First-principles data

Rb$_2$As$_3$ (space group Fmmm, orthorhombic) was studied in HSE, where its ε$_{inf}$ equals 5.19, its index of refraction (n) equals 2.28, its optical birefringence equals 0.423, its below-gap reflectance equals 0.152 and its electronic polarizability α$_e$ equals 24.0 Å³ per formula unit.
ZnS (zinc sulphide) (space group P3m1, trigonal) was studied in r²SCAN, where its ε$_{inf}$ equals 5.41, its ionic dielectric constant equals 3.06, its index of refraction (n) equals 2.33, its optical birefringence equals 0.009, its below-gap reflectance equals 0.159 and its electronic polarizability α$_e$ equals 5.56 Å³ per formula unit. Experimentally, ZnS (F-43m) has an electronic permittivity of 5.13. Experimentally, ZnS (phase not stated) has a refractive index of 2.356 (Ag-activated). Experimentally, ZnS (wurtzite, P63mc) has a size of the birefringence of 0.004 (single crystal, at 1400 nm).
Within HSE, Na2CaP2O7 (space group P-1) is found to have an ε$_{inf}$ of 2.34, an index of refraction (n) of 1.53, an optical birefringence of 0.021, a below-gap reflectance of 0.044 and an electronic polarizability α$_e$ of 11.6 Å³ per formula unit.
SiOF2 (space group Pnna) was studied in HSE, where its ε$_{inf}$ equals 1.74, its index of refraction (n) equals 1.32, its optical birefringence equals 0.040, its below-gap reflectance equals 0.019 and its electronic polarizability α$_e$ equals 3.05 Å³ per formula unit.
tetracalcium phosphate (TTCP) was studied in HSE, where its ε$_{inf}$ equals 2.72, its index of refraction (n) equals 1.65, its optical birefringence equals 0.008, its below-gap reflectance equals 0.060 and its electronic polarizability α$_e$ equals 17.1 Å³ per formula unit. Measurements on it find a refractive index of 1.65 (monoclinic (hilgenstockite), at 589 nm, greatest principal value).
HfZrO4 (space group Cmmm) was studied in HSE, where its ε$_{inf}$ equals 4.21, its index of refraction (n) equals 2.05, its optical birefringence equals 0.122, its below-gap reflectance equals 0.119 and its electronic polarizability α$_e$ equals 9.42 Å³ per formula unit.
Within r²SCAN, BaTeO$_4$ (barium tellurate) (space group P2$_1$/c, monoclinic) is found to have an ε$_{inf}$ of 3.19, an ionic dielectric constant of 6.84, an index of refraction (n) of 1.79, an optical birefringence of 0.086, a below-gap reflectance of 0.080 and an electronic polarizability α$_e$ of 10.3 Å³ per formula unit.
Within HSE, MgGeF6 (space group R-3) is found to have an ε$_{inf}$ of 1.96, an index of refraction (n) of 1.40, an optical birefringence of 0.003, a below-gap reflectance of 0.028 and an electronic polarizability α$_e$ of 5.51 Å³ per formula unit.